DFT results

[r2SCAN+rVV10] ordered MoS0.25Se0.75Te (P3m1), Ta-on-Mo substitution (next to 6 Te), 1 in every 16 substituted: lattice parameter along the a axis = 3.407 angstrom, c-axis lattice parameter = 27.14 angstrom, average bond length at the dopant site (6 nearest neighbors) = 2.754 angstrom, relative change in volume per atom = 0.495 %
[r2SCAN] chalcopyrite CuGaSe2, (110) facet, 5.9-Å-thick slab: electron affinity χ = 4.71 eV; vs experiment: CuGaSe2 (I-42d): electron affinity 4 eV
[r2SCAN+D3(BJ)] AlBAsSb (R3m), (11-20) surface, 3.9 Å film (remark: doubtful: it includes the strain energy of another functional's geometry): surface energy γ = 0.81 J m-2
[PBE+D3] ordered Mg0.8Zn0.2O (R-3m), N-on-O substitution (site 3 of 3), 1 in every 20 substituted (remark: doubtful: it includes the strain energy of another functional's geometry): substitution energy E_sub = 4.84 eV
[LDA] ordered ZnS0.5Se0.5 (P3m1), (11-20) facet, 5.8-Å-thick slab: electron affinity χ = 3.56 eV
[PBEsol] HfTi2N3 (hafnium titanium nitride) (C2/c), (010) facet, 9.2-Å-thick slab: average nearest-neighbor distance = 2.070 angstrom, film thickness measured between the outermost atomic centers = 7.498 angstrom, smallest interatomic separation = 2.016 angstrom
[PBE] Zr4CN3 (C2/m), (010) facet, 8.1-Å-thick slab: work function φ = 2.49 eV
[PBEsol] Mg5ZnO6 (magnesium zinc oxide) (Cmmm), (010) facet, 12.7-Å-thick slab: electron affinity χ = 1.97 eV
[revPBE+D3(BJ)] ordered Al0.25In0.25Ga0.5Sb0.25As0.75 (Pm): hole conductivity effective mass (directional harmonic mean) = 0.092 mₑ, E_mix (ref. AlInGa2Sb4 and AlInGa2As4, both Pm) = 3.091 meV/atom
[PBEsol] W-Mo compound W4Mo3 (I4/mmm), (110) facet, 11.1-Å-thick slab (remark: doubtful): density of states N(E) averaged over approximately E_F ± 0.2 eV = 0.811 states/eV per atom
[PBEsol] ordered Hg0.8Zn0.2Se (R3m), (11-20) facet, 8.7-Å-thick slab (remark: doubtful: it includes the strain energy of another functional's geometry): surface energy γ = 0.20 J m-2
[PBE] PtPdSi2 (platinum palladium silicide) (Pmn21), (100) facet, 5.3-Å-thick slab: surface energy γ = 1.34 J m-2
[PBE+D3] Sr2CaO3 (P-3m1), F substituting for O (next to 3 Ca and 3 Sr), under -2.4% of biaxial strain in the (0001) plane ({111} on the underlying cubic axes), 1 in 12 (remark: doubtful): total spin magnetic moment of the cell = 0.386 Bohr magnetons, largest local spin magnetic moment μ_spin = 0.049 Bohr magnetons
[PBE] FeCo3B2 (iron cobalt boride) (Fmm2), (110) facet, 3.6-Å-thick slab: total magnetic moment per atom = 1.04 Bohr magnetons per atom
[PBEsol] YScAs2 (yttrium scandium arsenide) (P4/mmm), (110) facet, 5.6-Å-thick slab (remark: doubtful): density of states N(E) averaged over approximately E_F ± 0.2 eV = 0.039 states/eV per atom
[PBE] NaLi2Cu3Cl6 (sodium lithium copper chloride) (P31m): Voigt–Reuss–Hill shear modulus = 8.31 GPa, polycrystalline Young's modulus (Hill) = 22.93 GPa, maximum zone-centre phonon frequency ω_max of the modelled cell = 370.0 cm⁻¹, E_mix (ref. LiCuCl2 and NaCuCl2, both P3m1) = -6.454 meV/atom
[PBEsol] ordered Ge1.5Si1.5N4 (C2), neutral N vacancy (site 3 of 4), 28 atoms per supercell, pure elements as reference (remark: doubtful: it includes the strain energy of another functional's geometry): formation energy E_f = 4.18 eV
[AM05] HgTe (mercury telluride) (F-43m) (remark: doubtful): Voigt–Reuss–Hill shear modulus = 11.12 GPa, polycrystalline Young's modulus (Hill) = 30.45 GPa, elastic stiffness c11 = 47.04 GPa, elastic stiffness c12 = 34.84 GPa, elastic stiffness c44 = 16.60 GPa, ν_VRH = 0.370; vs experiment: shear modulus 14.7 GPa, Young's modulus 39.4 GPa (290 K, Hill average from single-crystal stiffnesses), C11 54.8 GPa (zincblende, 290 K), C12 38.1 GPa (zincblende, 290 K), C44 21.16 GPa (single crystal, 290 K, ultrasonic), Poisson's ratio 0.344 (isotropic average of measured elastic constants)
[vdW-DF-C09] Al2NP (R3m), neutral N vacancy, 28-atom cell (remark: doubtful: the moment doesn't fit the electron count, so bands are partly filled on this k-mesh): total spin magnetic moment of the cell = 0.778 Bohr magnetons, largest local spin magnetic moment μ_spin = 0.107 Bohr magnetons
[PET-OMat-S (machine-learned potential)] GaAl2N3 (gallium aluminum nitride) (P3m1), neutral Al vacancy (site 1 of 2), 24 atoms per supercell, pure elements as reference: formation energy E_f = 8.89 eV
[PBE] β-Y2Si2O7 (C2/m): lattice parameter along the a axis = 6.914 angstrom, b lattice parameter = 9.063 angstrom, c-axis lattice parameter = 4.782 angstrom, theoretical density = 3.920 g/cm^3, average nearest-neighbor distance = 1.756 angstrom, angle β between the conventional lattice vectors a and c = 102.0 °; vs experiment: a = 6.873, b = 8.97, c = 4.718 Å (298 K, on the paper's own axes), density 4.02 g/cm³ (β, theoretical (X-ray) density)
[LDA] CuO (copper oxide) (P42/mmc): density of states N(E) averaged over approximately E_F ± 0.2 eV = 0.565 states/eV per atom, Fermi-surface average of v_F = 2.937 10⁵ m/s
[LDA] Ge5Si2C5 (Pm), neutral antisite C on the Si sublattice (3-fold site), 24 atoms/cell: density of states N(E) averaged over approximately E_F ± 0.4 eV = 0.135 states/eV per atom
[PBEsol] ordered Ga0.2Al0.8P (Imm2), neutral Ga self-interstitial, 30 atoms per supercell, pure elements as reference: formation energy E_f = 3.13 eV